Calculated properties

formula; space group; case; measured; functional; remark; result
gold tin indium antimonide AuSn4InSb4; P2, monoclinic; -; -; DFT-PBEsol; -; density of electronic states g(E) within roughly 0.2 eV on either side of the Fermi level 0.494 states/eV per atom
Fe2Rh5Si; Pbam; -; -; SOGGA; -; ΔHf -0.3 eV/atom
iron nickel zinc phosphide Fe2NiZnP; P4/mmm, tetragonal; -; -; DFT-PBEsol; not the ground state; theoretical energy band gap 0.0 eV
C11H12FIN4O3; P1, triclinic; at 1 GPa; -; MACE-MPA-0+D3(BJ) (machine-learned potential); -; lowest optical-branch frequency at the BZ center (negative for an imaginary mode) 54.34 1/cm
CaPb3; Pm-3m; -; -; DFT (LDA); doubtful; "density of electronic states g(E) within roughly 0.2 eV on either side of the Fermi level 0.474 states/eV per atom; mean Fermi velocity ⟨vF⟩ 4.856 10⁵ m/s"
Y-Ni-Mn compound YNiMn; Pmma, orthorhombic; -; -; DFT (LDA); -; theoretical energy band gap 0.0 eV
silica; P6322, hexagonal; -1.6% uniaxial strain along [11-20]; SiO2 (amorphous): electron mass = 0.5 m_e (film, tunnelling effective mass, thermally grown thin oxide, Fowler-Nordheim tunnelling); DFT-HSE06; -; me* 0.57 m0
BaGe3Te4; Pm, monoclinic; +1.5% biaxial strain in the (100) plane; -; DFT-HSE06; -; theoretical minimum direct band gap 0.899 eV
NaLiCa2I6; R3; -; -; DFT-HSE06; -; "volumetric mass density 3.814 g/cm3; ⟨dNN⟩ 3.077 angstrom; unit-cell parameter a 7.822 angstrom; unit cell dimension c 21.48 angstrom; average I-site bond length (4 nearest neighbors) 3.143 angstrom"
manganese cobalt oxide MnCoO4; P21, monoclinic; -; -; optB88-vdW; doubtful; "density of electronic states g(E) within roughly 0.4 eV on either side of the Fermi level 0.521 states/eV per atom; spin polarization P close to the Fermi level 70.15 %; max. atomic spin moment ms 2.673 μB"
Rb2SnBr2I2; I4/mmm, tetragonal; -; -; DFT-r2SCAN; -; "orientationally averaged effective hole mass (harmonic average) 0.166 m0; Voigt–Reuss–Hill shear modulus 6.19 GPa; aggregate Young's modulus Y (VRH) 16.30 GPa; C11 37.28 GPa; C12 5.07 GPa"
cubic perovskite sodium tantalate; -; -; volume = 12.15 Å³/atom (diffraction); DFT-PBEsol; -; volume per atom 12 Å3/atom
Ca-Ir-In compound CaIr2In7; I4/mmm, tetragonal; -; -; PET-OMat-S (machine-learned potential); -; "C44 22.18 GPa; VRH Poisson's ratio 0.330; aggregate compressional wave velocity VP 3.356 km/s; polycrystalline shear wave velocity 1.690 km/s; Debye temperature derived from elastic moduli 196.9 K"
MoWCoNi2Si4; P1; -; -; SevenNet-l3i5 (machine-learned potential); doubtful: it relaxed to a cell whose proportions differ from the given one's by over 8%; volume per atom 14 Å3/atom
barium calcium ruthenium sulfide Ba3CaRu2S9; P-3m1, trigonal; -; -; MACE-MPA-0 (machine-learned potential); -; incompressibility 61 GPa
thallium cadmium mercury sulfide Tl4CdHgS4; P2/m, monoclinic; -; -; DFT-PBEsol; -; incompressibility 20 GPa
Ca2CoPO6; Fm-3m, cubic; -; -; DFT-PBEsol; -; ΔHf -2.2 eV/atom
titanium molybdenum sulfide TiMo2S8; P-3m1, trigonal; -; -; rev-vdW-DF2; doubtful: the gap is so narrow that the bands may be inverted; me* 2.48 m0
C6H2B2Cl2O4; P-1, triclinic; at 2 GPa; -; DFT (LDA); -; me* 1.57 m0
Hf2VS2Se4; Cm, monoclinic; -; -; rev-vdW-DF2; -; volume per atom 22 Å3/atom
C6H5NO3; P21/m, monoclinic; at 4 GPa; -; r2SCAN+D3(BJ); -; me* 1.43 m0
NaHCl2; Pnnm, orthorhombic; +4.5% uniaxial strain along [010], other dimensions held; -; DFT (LDA); -; theoretical energy band gap 5.1 eV
scandium gold telluride ScAuTe2; R-3m, rhombohedral; -; -; DFT-PBEsol; -; ΔHf -0.5 eV/atom
Ti-Ni compound TiNi2; Immm, orthorhombic; -; -; SevenNet-l3i5 (machine-learned potential); doubtful: it relaxed to a cell whose proportions differ from the given one's by over 8%; incompressibility 205 GPa